crystal & space group & system & theory & computed smallest direct gap [eV] & experimental value \\
\hline
InGa3Se4 & P3m1 & - & PBE+D3(BJ) & 0.626 & - \\
chalcopyrite ZnGeAs2 & I-42d & +3% biaxial strain in the (001) plane & HSE03 & 0.518 & unstrained ZnGeAs2 (chalcopyrite, I-42d): band gap = 1.15 eV (300 K) \\
antiperovskite lithium oxide chloride & - & +1.5% biaxial strain in the (111) plane & GW (G0W0 from PBE) & 7.118 & - \\
Pb6S3SeTe2 & P2/m & - & HSE06@PBE & 0.561 & - \\
wurtzite lithium iodide & - & +2.4% biaxial strain in the (0001) plane, other dimensions held & GW (G0W0 from PBE) & 6.299 & LiI (P63mc): optical gap = 6.12 eV (film, exciton spectrum) \\
Y₂Sc₂InGa₂N₇ & Imm2, orthorhombic & - & LAK & 1.850 & - \\
Ge₂Si₃ & Imm2, orthorhombic & +0.5% uniaxial strain along [001] & GFN1-xTB (tight binding) & 0.243 & - \\
SrZrO3 & R3m & - & PW91 & 3.822 & - \\